Simulation summary

NiC2N2SeS [Cm], ε_[010] = +3%, uniaxial | PBEsol+DMFT | largest lasting moment of a d shell in the paramagnet: 1.759 μB | largest instantaneous moment of a d shell: 1.842 μB
CuAu-ordered CuInS2 [P-4m2] | HSE06 | volume: 21.5 Å³/atom; vs expt.: CuInS2 (I-42d): volume = 21.04 Å³/atom (diffraction)